Formula & Space group & System & Functional & Remark & Result & experiment \\
\hline
orthorhombic samarium orthochromite & - & - & LDA & - & compressional wave velocity v$_{p}$ 6.68 km/s; transverse elastic wave velocity 3.51 km/s; T$_{Debye}$ 528 K & - \\
L12 LaPd3 & Pm-3m & - & r²SCAN & - & lattice parameter along the a axis 4.202 Å & a = 4.226 Å (295 K) \\
Ba$_{2}$GdInSe$_{5}$ & Cmc2$_{1}$, No. 36 & - & GGA-PBE & - & mean atomic volume 31.0 Å^3/atom & volume = 29.57 Å³/atom (153 K, diffraction) \\
half-Heusler GdPdBi & - & - & GGA-PBEsol & in its own antiferromagnetic order & magnetic moment per atom 0.00 μB/atom & - \\
pyrite-type platinum diantimonide & - & - & rev-vdW-DF2 & - & mean atomic volume 23.2 Å^3/atom & volume = 22.28 Å³/atom (diffraction) \\
1T-titanium(IV) telluride & P$\bar{3}$m1, No. 164 & - & revPBE & it relaxed far from the starting structure & lattice parameter along the a axis 3.796 Å; c-axis lattice parameter 10.017 Å & a = 3.76, c = 6.52 Å (CdI2 type) \\
KSb & P21/c & - & GGA-PBE & - & theoretical bandgap 0.66 eV & band gap = 0.9 eV \\
sodium sulphite & P$\bar{3}$, No. 147 & - & PET-OMat (a learned potential that was trained on PBE), at its own relaxed structure and not DFT's & - & formation enthalpy -1.68 eV/atom & formation enthalpy = -1100.8 kJ/mol (298 K) \\
strontium lithium aluminum nitride & P$\bar{1}$, No. 2 & geometry optimized with r2SCAN & r2SCAN with independent particles and HSE06's gap, where absorption reaches 1 per μm & by direct transitions alone, 0.63 eV above the indirect gap & theoretical optical gap 4.72 eV & optical gap = 4.7 eV \\
Zn4Si2O7(OH)2·H2O & Imm2 & - & BLYP & - & mean atomic volume 12.3 Å^3/atom & volume = 11.53 Å³/atom (diffraction) \\
HoAu$_{2}$ & I4/mmm, No. 139 & - & GGA-PBEsol & - & formation enthalpy -0.90 eV/atom & - \\
rock salt calcium sulphide & - & - & PBE+D3 & without LO-TO splitting & highest Γ-point phonon frequency 235 cm^-1 & highest zone-centre phonon = 229 cm⁻¹ (single crystal, infrared reflection) \\
AlB2-type chromium diboride & - & - & revTPSS & in its own antiferromagnetic order & magnetic moment per atom 0.00 μB/atom & - \\
chalcopyrite zinc silicon diphosphide & - & - & revPBE & - & isotropic modulus of rigidity 52.7 GPa; effective isotropic Young modulus Y 130 GPa; Poisson's ratio (polycrystalline average) 0.229; elastic constant C$_{11}$ 130 GPa; elastic constant C$_{12}$ 51.8 GPa; elastic constant C$_{13}$ 57.0 GPa & - \\
monoclinic tungsten violet oxide & - & - & HSE06+D3 & - & spin moment at the W site 0.08 μB & - \\
η-TiNi$_{3}$ & - & - & GGA-PBEsol & - & elastic constant C$_{33}$ 406 GPa; elastic constant C$_{44}$ 94.6 GPa; elastic constant C$_{66}$ 114 GPa & - \\
A15 Cr$_{3}$Ga & - & - & PBE0 & - & lattice parameter along the a axis 4.984 Å & a = 4.645 Å (Cr3Si type) \\
ilmenite-type magnesium metasilicate & - & - & vdW-DF-cx & - & compression modulus 197 GPa & bulk modulus = 212 GPa (ilmenite, adiabatic) \\
disodium peroxide & P$\bar{6}$2m, No. 189 & - & r²SCAN & - & formation enthalpy -1.22 eV/atom & formation enthalpy = -510.9 kJ/mol (298 K) \\
EuIn$_{2}$As$_{2}$ & P6$_{3}$/mmc, No. 194 & - & r²SCAN & - & formation enthalpy -0.80 eV/atom & - \\
rock salt yttrium mononitride & - & - & PBE0 & - & formation enthalpy -1.82 eV/atom & formation enthalpy = -71.5 kcal/mol (fcc, 298 K) \\
ZB gallium(III) arsenide & - & - & B3LYP & - & theoretical minimum direct band gap 1.00 eV & band gap = 1.42 eV (sphalerite, 298 K) \\
cubic perovskite cesium lead trichloride & - & - & HSE06+D3 & - & theoretical minimum direct band gap 2.65 eV & - \\
cadmium selenochromite spinel & - & - & vdW-DF3-opt2 & - & compressional wave velocity v$_{p}$ 4.29 km/s; transverse elastic wave velocity 2.07 km/s; T$_{Debye}$ 244 K & Debye temperature = 360 K (spinel, 90 K) \\